{"formula": "rutile-type O2Si", "xc": "TASK", "calculated Eg [eV]": 7.8, "experiment": "optical gap = 8.75 eV (single crystal, 290 K, optical absorption threshold)"}
{"formula": "Ruddlesden-Popper Ba2O4Sn", "sg": "I4/mmm, No. 139", "case": "+1.6% [001] uniaxial strain", "xc": "HSE06@PBE", "calculated Eg [eV]": 4.3}
{"formula": "AgAlTi", "sg": "I4mm, No. 107", "xc": "GGA-PBEsol", "calculated Eg [eV]": 0.0}
{"formula": "CrB-type CaSi", "sg": "Cmcm", "case": "+0.8% biaxial strain in the (001) plane", "xc": "optB86b-vdW", "calculated Eg [eV]": 0.0}